DFT results

formula	symmetry	measured	method	result
Pb₂GeBr₆	#162	-	r2SCAN+rVV10	E_above_hull 40 meV per atom; energy of cohesion 2.98 eV/atom; crystal density 5.36 g cm⁻³; E_form (SOC) -0.787 eV/atom
K₄NpO₂(SO₄)₂Cl	#13	-	r2SCAN+U	net magnetic moment μ 0.1 μB per atom
C₁₄H₁₃N₃OS	#2	-	r2SCAN+rVV10	electron effective mass m* 3.30 m_e
cinnabar (HgS)	-	band gap = 2.27 eV (roughly, an optical gap, at an unstated temperature)	GW (G0W0@r2SCAN)	calculated electronic band gap 2.4 eV
NiIrSn₂	#164	-	r2SCAN	Im ε_inter at ħω = 3 eV 9.0; Im ε_inter at ħω = 5 eV 11
Ni3SnSb5	P2/m	-	r2SCAN	volume 21 Å³ per atom
ScNiAl	#62	-	r2SCAN	C_abs/V of a small sphere in water (400–700 nm) 17 μm²/μm³; C_abs/V of a small sphere in water (700–1350 nm) 4.7 μm²/μm³
K₂Ag₃Br₈	#12	-	r2SCAN+rVV10	potassium electric field gradient (V_zz) 1.15 ×10²¹ V/m²; (V_xx − V_yy)/V_zz at the K site 0.61; K quadrupolar coupling constant C_Q (absolute value) 1.67 MHz; highest ν_NQR(K) 0.886 MHz
V₂Ni₉Sb	#123	-	r2SCAN	shear modulus 85.9 GPa; Young's modulus of elasticity 227 GPa; Poisson's ratio ν 0.32; crystal density 9.05 g cm⁻³; inverse volume compressibility 210 GPa; universal elastic anisotropy (A_U) 0.34
ZnMoO₄	#15	ZnMoO4 (wolframite, P2/c): band gap = 3.22 eV	HSE06	calculated electronic band gap 4.1 eV
Sr₂GaGeN	#11	-	r2SCAN	⟨q_Bader⟩(Sr) 1.43 e; ⟨q_Bader⟩(Ga) 0.30 e; ⟨q_Bader⟩(Ge) -1.34 e; ⟨q_Bader⟩(N) -1.81 e
C₁₂H₆O₂Br₄	#5	-	r2SCAN+rVV10	E_f -0.1 eV/atom
FrCeAuS3	Cmcm	-	r2SCAN+rVV10	energy separation between the two highest valence bands 0.00 eV
Hf₃NiSi₃	#12	-	r2SCAN	avg. Bader vol. (Hf) 14.3 Å^3; avg. Bader vol. (Ni) 14.0 Å^3; avg. Bader vol. (Si) 18.1 Å^3
Ba₄Pt	#10	-	r2SCAN+rVV10	first-neighbor distance r(Ba–Pt) 3.07 Å
Na₄Cd₃Se₅	#62	-	HSE06	calculated electronic band gap 2.0 eV